Simulation summary

1. NbZr2AlO8 (I-4, tetragonal), uniaxial strain ∥ [001]: -1%: CHGNet 0.3.0 (machine-learned potential) volume 11.0 Å3/atom
2. ordered Cd0.5Zn0.5Se (P3m1, trigonal): Stillinger-Weber (force field) volume 25.1 Å3/atom
3. In2Sc2YN5 (Imm2, orthorhombic), -0.8% isotropic strain within the (001) plane: PET-MAD-S 1.6 (machine-learned potential) volume 12.3 Å3/atom
4. Cs2AgSbBr6 (P4/mmm), at 6 GPa: MACE-MPA-0 (machine-learned potential) volume 31.0 Å3/atom
5. CrNbTaN3 (Imm2, orthorhombic): SevenNet-0 (machine-learned potential) volume 10.3 Å3/atom
6. Al3Ge2 (P4/mbm, tetragonal): PET-OMat-S (machine-learned potential) volume 18.2 Å3/atom
7. B2 MgY (Pm-3m): PBE volume 27.5 Å3/atom; vs experiment: volume = 27.37 Å³/atom (diffraction)
8. LaTaN2O (Fmmm): MACE-MPA-0 (machine-learned potential) volume 13.3 Å3/atom
9. Fe (Fm-3m, cubic): r²SCAN (remark: doubtful) volume 10.1 Å3/atom; vs experiment: volume = 11.58 Å³/atom (diffraction)
10. orthorhombic TiCaO3, uniaxial strain ∥ [001]: -0.5%: WC volume 11.1 Å3/atom; vs experiment: unstrained TiCaO3 (Pnma): volume = 11.18 Å³/atom (diffraction)
11. Cu5W (P6322, hexagonal), at a pressure of 12 GPa: WC volume 11.7 Å3/atom
12. MgAl2S4 (Fd-3m): WC volume 18.7 Å3/atom; vs experiment: MgAl2S4 (Pnma): volume = 19.10 Å³/atom (diffraction)